Compound  Symmetry  System  Functional  Remark  Result  experimental value
CsCl-type AlNi  -  -  PBEsol  -  volume per atom 11.7 Å³/atom  volume = 11.96 Å³/atom (diffraction)
GaAlB2P4  Pm  -2.4% biaxial strain in the (100) plane  MACE-MPA-0 (machine-learned potential)  -  volume per atom 15.4 Å³/atom  -
Hg4MgSTe4  Imm2  uniaxially strained by -2% along [001]  r2SCAN  without LO-TO splitting  highest-frequency Γ mode without LO–TO splitting 309 1/cm  -
NaO  Immm  -  HSE06@PBE  -  calculated band gap 3.95 eV  -
PbPtF6  R-3  -  LDA+U  -  electron effective mass m* 1.07 m_0  -
MgRh2ZnGa2  P-3m1  -  BEEF-vdW  -  heat of formation -0.46 eV per atom  -
ZnNiPtCd  I-4m2  -  HSE12  -  density of electronic states g(E) within roughly 0.2 eV on either side of the Fermi level 0.235 states/eV per atom; Fermi-surface average of vF 10.96 10⁵ m/s  -
GaTi2N MAX phase  -  -  PBEsol  -  room-temperature resistivity 20.4 uOhm cm  -